{"compound": "TiSiC₂", "space_group": "P-4m2, No. 115", "method": "r²SCANh", "calculated minimum vertical band gap [eV]": 1.503}
{"compound": "ordered Rb₂Se₀.₅Te₀.₅", "space_group": "R-3m, No. 166", "system": "biaxially strained by -3.6% in the (11-20) plane, cell otherwise fixed", "method": "DD-RSH-CAM", "calculated minimum vertical band gap [eV]": 4.003}
{"compound": "TeSe₃O", "space_group": "P1, No. 1", "system": "biaxially strained by +2% in the (010) plane, cell otherwise fixed", "method": "r²SCAN50", "calculated minimum vertical band gap [eV]": 4.676}
{"compound": "ordered In₀.₂₅Ga₀.₂₅Al₀.₅Sb", "space_group": "I-4, No. 82", "method": "hybrid DFT (HSE06)", "calculated minimum vertical band gap [eV]": 1.289, "hole effective mass m_h* harmonically averaged over directions [m_0]": 0.144, "G_Hill [GPa]": 30.66, "Young's modulus E in the Hill approximation [GPa]": 76.93, "c11 [GPa]": 80.89, "c12 [GPa]": 37.78}
{"compound": "ordered Mg₀.₅Zn₀.₅S₀.₇₅Te₀.₂₅", "space_group": "Amm2, No. 38", "system": "uniaxially strained by -1.2% along [010]", "method": "hybrid DFT (HSE06)", "calculated minimum vertical band gap [eV]": 2.014, "energy relative to the unstrained structure [meV/atom]": 0.726, "uniaxial stress (+ tensile, − compressive) [GPa]": -0.827}
{"compound": "PbCd₃TeSSe₂", "space_group": "Cm, No. 8", "method": "HLE17", "calculated minimum vertical band gap [eV]": 2.291}
{"compound": "ordered In₀.₅Ga₀.₅S₀.₂₅Se₀.₇₅", "space_group": "Pm, No. 6", "system": "biaxially strained by -3% in the (001) plane, cell otherwise fixed", "method": "r²SCAN+D3(BJ)", "calculated minimum vertical band gap [eV]": 1.546}
{"compound": "cinnabar (HgS)", "space_group": "P3221", "system": "-0.75% uniaxial strain along [0001]", "method": "evGW0@r²SCAN", "calculated minimum vertical band gap [eV]": 2.540, "measured": "unstrained HgS (P3121): band gap = 2.0 eV (red form)"}
{"compound": "HfPbO₄", "space_group": "Pmmm, No. 47", "method": "DFT (r2SCAN)", "calculated minimum vertical band gap [eV]": 0.807}
{"compound": "Ga₅AlP₃Sb₃", "space_group": "P3m1, No. 156", "method": "TASK", "remark": "doubtful: the gap is so narrow that the bands may be crossed or inverted", "calculated minimum vertical band gap [eV]": 0.089}
{"compound": "CsAuF₆", "space_group": "R-3m, No. 166", "system": "-1% (0001) biaxial strain", "method": "hybrid DFT (HSE06)", "calculated minimum vertical band gap [eV]": 4.739}
{"compound": "Mg₂CdHgZn₂Te₆", "space_group": "P2, No. 3", "system": "-2.4% (001) biaxial strain", "method": "TPSSh", "calculated minimum vertical band gap [eV]": 1.116}
{"compound": "Mg4Zn3HgAs4", "space_group": "P1", "method": "PBE0", "calculated minimum vertical band gap [eV]": 1.453}
{"compound": "rutile SnO₂", "system": "+4.5% [100]/[001] shear strain", "method": "r²SCAN+rVV10", "calculated minimum vertical band gap [eV]": 1.743, "measured": "unstrained SnO2 (rutile, P42/mnm): band gap = 3.8 eV (powder, UV-vis-NIR diffuse reflectance)"}
{"compound": "In3Al4Sb7", "space_group": "R3m", "method": "hybrid DFT (HSE06)", "calculated minimum vertical band gap [eV]": 1.231}
{"compound": "CdI2-type SiS₂", "space_group": "P-3m1, No. 164", "system": "uniaxially strained by -0.5% along [11-20]", "method": "HSE06+D3(BJ)", "calculated minimum vertical band gap [eV]": 2.883}
{"compound": "ordered Cd₀.₂₅Zn₀.₇₅Se", "space_group": "Amm2, No. 38", "method": "WC", "calculated minimum vertical band gap [eV]": 0.921, "measured": "Cd0.25Zn0.75Se (alloy, F-43m): band gap = 2.46 eV (film, 15 K, photoluminescence)"}
{"compound": "NbRhPb", "space_group": "F-43m, No. 216", "method": "DFT-PBEsol", "calculated minimum vertical band gap [eV]": 1.015}
{"compound": "Bi₄P₂Se₃", "space_group": "P-3m1, No. 164", "method": "DSH", "calculated minimum vertical band gap [eV]": 0.509}
{"compound": "Cu₃In₃SiSe₈", "space_group": "P-4, No. 81", "system": "in the unit cell of Cu₃Ga₃SiSe₈", "method": "WC", "calculated minimum vertical band gap [eV]": 0.491}
{"compound": "InGaAlAs₃", "space_group": "Imm2, No. 44", "method": "DFT (LDA)", "calculated minimum vertical band gap [eV]": 0.312}
{"compound": "ordered Mg₀.₂₅Cd₀.₅Zn₀.₂₅S", "space_group": "P-42m, No. 111", "method": "revM11", "calculated minimum vertical band gap [eV]": 7.563}
{"compound": "Sr₃PbSe₄", "space_group": "Pmmm, No. 47", "method": "r²SCAN0", "calculated minimum vertical band gap [eV]": 3.709}
{"compound": "Sn₂AlNbO₆", "space_group": "Pmm2, No. 25", "method": "M05-2X", "calculated minimum vertical band gap [eV]": 4.915}
{"compound": "ZnSe", "system": "uniaxially strained by -3% along [111]", "method": "DSH", "calculated minimum vertical band gap [eV]": 2.736, "measured": "unstrained ZnSe (zincblende, F-43m): band gap = 2.7 eV (298 K)"}
{"compound": "K₂AuCuS₂", "space_group": "C2/m, No. 12", "system": "in the unit cell of K₂AuCuSe₂", "method": "hybrid DFT (HSE06)", "calculated minimum vertical band gap [eV]": 2.414}
{"compound": "Ba₂Al₂Se₅", "space_group": "P-3m1, No. 164", "method": "optB88-vdW", "calculated minimum vertical band gap [eV]": 1.607}
{"compound": "zinc-blende CdSe", "method": "hybrid DFT (HSE06)", "calculated minimum vertical band gap [eV]": 1.508, "measured": "band gap = 1.7 eV (sphalerite, 300 K, direct)"}
{"compound": "Cd2Pb2SeTe3", "space_group": "R3m", "method": "GW (G₀W₀@r²SCAN)", "calculated minimum vertical band gap [eV]": 1.655}
{"compound": "AuGeP", "space_group": "R3m", "method": "hybrid DFT (HSE06)", "calculated minimum vertical band gap [eV]": 1.944}
{"compound": "full-Heusler Ba₂AuSb", "system": "+3% (001) biaxial strain", "method": "DFT (r2SCAN)", "calculated minimum vertical band gap [eV]": 1.205}
{"compound": "Pb₂Sn₂HgSe₅", "space_group": "Cm, No. 8", "method": "DFT (r2SCAN)", "calculated minimum vertical band gap [eV]": 0.702}